crystal & symmetry & case & functional & remark & result & lab value \\
\hline
orthorhombic In$_{4}$GaSb$_{4}$P & Imm2 & - & DFT-PBEsol & - & mean separation ⟨d⟩ between antimony and its 4 closest neighbors 2.785 Å & - \\
Mo2SSe3 & Cm & sheet, 2 layers & HSE06@PBE & - & calculated band-gap energy 1.57 eV & - \\
rhombohedral PbCdSSe & R3m & $\mathrm{Sb_{Pb}}$ center, 1/7 substitution & DFT-r2SCAN & doubtful & substitution energy E$_{sub}$ 1.59 eV & - \\
Hf2ZrS3Se3 & - & sheet & DFT-r2SCAN & - & EA 5.06 eV & - \\
cubic K$_{2}$MgZnF$_{6}$ & Fm$\bar{3}$m & - & PBE+D3(BJ) & doubtful & hole eff. mass (directional harmonic avg.) 4.519 m₀ & - \\
orthorhombic YAlSc$_{8}$N$_{10}$ & Cmmm & - & PET-OMat-S (machine-learned potential) & - & mean atomic volume 11.6 Å3/atom & - \\
GeBi2Te4 & R3m & sheet, 2 layers & rSCAN & doubtful & EA 5.43 eV & - \\
Ba3TaTi2O9 & P2/m & - & DFT-r2SCAN & - & mean density of states in a window of roughly ±0.4 eV centred on E$_{F}$ 0.195 states/eV per atom & - \\
monoclinic W$_{3}$Mo$_{2}$(100) surface & C2/m & 3.5 Å thick & DFT-PBEsol & - & mean density of states in a window of roughly ±0.2 eV centred on E$_{F}$ 0.834 states/eV per atom & - \\
orthorhombic ZnBi$_{2}$O$_{6}$ & Pmn2$_{1}$ & - & DFT-PBE & - & E$_{form}$ -0.83 eV atom⁻¹ & - \\
brookite TiO$_{2}$(010) surface & Pbca & 13.9 Å thick & optB88-vdW & - & ionization potential 7.79 eV & TiO2 (phase not stated): ionisation energy 7.3 eV \\
trigonal TiSn$_{2}$S$_{3}$Se$_{3}$ & P3m1 & $\mathrm{O_{i}}^{0}$ center, vs. pure elements, 36 atoms/cell & MACE-MPA-0 (machine-learned potential) & doubtful: it includes the strain energy of another functional's geometry & formation enthalpy -0.25 eV & - \\
monoclinic GaAl$_{3}$N$_{4}$(010) surface & Cm & 4.7 Å thick & DFT-PBE & doubtful: it includes the strain energy of another functional's geometry & surface energy per unit area 2.20 J/m^2 & - \\
orthorhombic TiPtSi(001) surface & Pnma & 11.0 Å thick & DFT (LDA) & - & work function 4.22 eV & - \\
AuCu3-type LuGa$_{3}$(111) surface & - & 12.0 Å thick & DFT-r2SCAN & - & surface energy per unit area 0.99 J/m^2 & - \\
alpha-PbO2-type GeO2 & Pbcn & (001) surface, 4.8 Å film & DFT-PBEsol & doubtful & surface energy per unit area 0.90 J/m^2 & - \\
β-MoB$_{2}$(11$\bar{2}$0) surface & R$\bar{3}$m & 7.5 Å thick & DFT-PBEsol & doubtful: it includes the strain energy of another functional's geometry & surface energy per unit area 3.52 J/m^2 & - \\
orthorhombic AuSn$_{2}$Sb$_{2}$(100) surface & Aea2 & 6.6 Å thick & DFT-PBEsol & - & surface energy per unit area 0.39 J/m^2 & - \\
trigonal SiGe$_{3}$O$_{8}$ & P3m1 & - & DFT-PBEsol & doubtful: the cell and its end members may not have kept one structure & mixing energy relative to SiO$_{2}$ and GeO$_{2}$ in the P63/mmc structure 8.988 meV atom⁻¹ & - \\
body-centered cubic Au & - & - & SevenNet-l3i5 (machine-learned potential) & - & mean atomic volume 18.3 Å3/atom & Au (Fm-3m): volume 16.96 Å³/atom (diffraction) \\
hexagonal KMo$_{2}$AgC$_{2}$ & P$\bar{6}$m2 & $\mathrm{Ag_{C}}^{0}$ center, vs. pure elements, 24 atoms/cell & DFT (LDA) & doubtful: it includes the strain energy of another functional's geometry & formation enthalpy 2.22 eV & - \\
anti-CdI2-type Ag$_{2}$F & - & $\mathrm{Na_{Ag}}$ center, 12.5% Na-doped & DFT-r2SCAN & doubtful: the k-mesh, or the interpolation on it, may be too coarse & mean density of states in a window of roughly ±0.4 eV centred on E$_{F}$ 0.104 states/eV per atom & - \\
Al$_{2}$GaInN$_{4}$(100) surface & I-4, No. 82 & slab thickness = 4.6 Å & DFT-PBE & - & ionization potential 4.30 eV & - \\
trigonal WTi$_{3}$Se$_{5}$Te$_{3}$ & P3m1 & - & optB88-vdW & - & mean density of states in a window of roughly ±0.4 eV centred on E$_{F}$ 0.570 states/eV per atom & - \\
trigonal ZrSeTe & P3m1 & - & DFT (LDA) & - & mean density of states in a window of roughly ±0.2 eV centred on E$_{F}$ 0.266 states/eV per atom; mean Fermi velocity ⟨v$_{F}$⟩ 4.388 10⁵ m/s & - \\
parascandolaite (KMgF$_{3}$) & - & $\mathrm{Na_{K}}$ center, 1/7 substitution & DFT-PBE & - & substitution energy E$_{sub}$ 0.49 eV & - \\
GaBi$_{2}$SbTe$_{6}$ & - & nanosheet & DFT-PBE & - & EA 4.84 eV & - \\
WMoTe4 & Pmn21 & - & optB88-vdW & - & mean density of states in a window of roughly ±0.4 eV centred on E$_{F}$ 0.323 states/eV per atom & - \\
In3GaSe3S & P3m1 & Hg substituting for Ga, under -1.6% of biaxial strain in the (0001) plane (on the ordered crystal's own axes), 1 in 4 & PBEsol+D3(BJ) & doubtful: it includes the strain energy of another functional's geometry & substitution energy E$_{sub}$ 0.96 eV & - \\
monoclinic Ni$_{3}$Te$_{2}$ & P2$_{1}$/m & - & DFT-r2SCAN & - & mean density of states in a window of roughly ±0.2 eV centred on E$_{F}$ 0.770 states/eV per atom & - \\
monoclinic Mg$_{2}$SnBr$_{6}$ & C2/m & - & PBE+D3(BJ) & - & calculated direct band gap 2.875 eV & - \\
Hf2ZrSe6 & R-3 & neutral Zr interstitial, 36-atom cell, from the pure elements & DFT-PBE & doubtful: it includes the strain energy of another functional's geometry & formation enthalpy -0.92 eV & - \\